Computed values

Ag3Cu3Sn2 (Pm) by PET-OMAD-S (machine-learned potential) => E_form 0.02 eV atom⁻¹
CrBr2 (P-1), (001) in-plane biaxial strain of +1% by PBE+D3(BJ) (remark: doubtful) => conduction-band effective mass 1.14 m₀
GeSiO4 (I41md), (001) plane strained biaxially by +1%, remaining dimensions unchanged by DFT-PBEsol => mean NN distance 1.794 Å, shortest center-to-vertex distance in the Ge coordination polyhedron 1.874 Å, longest Ge bond length in the first coordination shell 1.904 Å
fcc Ti by DFT-PBEsol => mean atomic volume 16.6 Å³/atom; vs observed: Ti (P63/mmc): volume = 17.66 Å³/atom (diffraction)
Mn3PO7 (R3m) by AM05 => magnetic moment 1.09 μB per atom
GeSiN2O (Cc), (010) plane strained biaxially by +3%, remaining dimensions unchanged by DFT (LDA) => m_h* (harmonic average over directions) 2.551 m₀
ZrSiC2 (P63mc) by PET-MAD-S 1.6+D3(BJ) (machine-learned potential) => min. optical phonon freq. at Γ (imag. as negative) 81.74 1/cm
CoNi2CuAl4 (Pmmm), -0.75% axial strain in the [001] direction by DFT-PBEsol => DOS within ~0.2 eV of E_F 0.455 states/eV per atom
Cu4GaVO8 (I-4m2) by PET-OMat-S (machine-learned potential) => bulk modulus K 80 GPa
Pb2SSe (Pmm2) by optB88-vdW => calculated lowest direct bandgap 0.505 eV; vs observed: PbS0.5Se0.5 (alloy, Fm-3m): band gap = 0.33 eV (300 K)
Pt3TeS2Se3, freestanding sheet, strained -2% along both in-plane axes by MACE-MPA-0 (machine-learned potential) => E(ε) − E(0) 8.101 meV atom⁻¹, avg. in-plane σ_2D (tension > 0) -1.682 N/m
Al3InP4 (P-43m) by DFT-PBE => mean atomic volume 22.1 Å³/atom
HfTiCr2N4 (P2/m) by DFT-PBEsol => density ρ 8.536 g/cm³, mean NN distance 2.084 Å, lattice parameter along the a axis 4.988 Å, b lattice parameter 3.054 Å, lattice parameter c 5.276 Å, β (conventional cell) 110.7 degrees
PtSSe, freestanding sheet by DFT-PBEsol (remark: doubtful) => electron affinity (EA) 4.53 eV
Li2CaGeO4 (I-42m), -1.5% biaxial strain in the (001) plane, other dimensions held by r²SCAN+rVV10 => m_h* (harmonic average over directions) 2.250 m₀, E(ε) − E(0) 4.804 meV atom⁻¹, average in-plane stress (tensile positive) -4.717 GPa
zinc-blende SnGe by DFT-PBEsol => DOS within ~0.2 eV of E_F 0.046 states/eV per atom, arithmetic mean of the Voigt and Reuss shear moduli 30.85 GPa, Young's modulus E in the Hill approximation 77.40 GPa, total-energy difference E − E_P3m1 -49.85 meV atom⁻¹, Poisson's ratio ν_H in the Hill approximation 0.254, estimated Vickers hardness (empirical correlation) 4.658 GPa
HfTi4N5 (Immm) by DFT-r2SCAN => DOS within ~0.2 eV of E_F 0.404 states/eV per atom
CrMoN2 (R-3m) by SevenNet-0 (machine-learned potential) (remark: not the ground state; without LO-TO splitting) => highest phonon wavenumber at q = 0 (without LO–TO splitting) 662 1/cm
SiO2 (Fd-3m) by PET-MAD-S 1.6 (machine-learned potential) => mean atomic volume 16.9 Å³/atom; vs observed: volume = 15.04 Å³/atom (diffraction)
MgHfInC (P-6m2) by SevenNet-l3i5 (machine-learned potential) => C44 16.77 GPa, Poisson's ratio ν_H in the Hill approximation 0.307, speed of sound (longitudinal, polycrystalline) 3.912 km/s, transverse acoustic velocity v_T in polycrystalline form 2.064 km/s, elastic Debye temperature θ_D 261.1 K
cubic perovskite KPbBr3 by HSE06@PBE => calculated electronic band gap 2.11 eV
MgAlPO5 (P21/c), under +3.38% shear between [010] and [001] by DFT-PBEsol (remark: without LO-TO splitting) => highest phonon wavenumber at q = 0 (without LO–TO splitting) 1154 1/cm
InAlSn2O6 (R3) by DFT-PBEsol => mean atomic volume 12.3 Å³/atom
K3Cl2Br (P-6m2) by GW (G₀W₀@LDA) => calculated lowest direct bandgap 6.932 eV